Computed values

crystal & symmetry & case & theory & result & expt. \\
\hline
rhombohedral bismuth telluride & - & at the r2SCAN+rVV10 geometry & HSE06 with spin-orbit coupling & computed band gap 0.1 eV & band gap 0.15 eV (rhombohedral tetradymite, spectroscopy) \\
AgPd(IO₃)₃ & No. 2 & structure relaxed at the r²SCAN level & PBEsol with its own U and V & computed band gap 2.6 eV & - \\
B2 ScRu & - & - & PET-OMATPES (a learned potential that was trained on r²SCAN), at its own relaxed structure and not DFT's & volume 16 Å³ per atom & volume 16.43 Å³/atom (diffraction) \\
filled skutterudite EuOs₄Sb₁₂ & - & - & BLYP & lattice constant a 9.634 Å & a = 9.319 Å (filled skutterudite) \\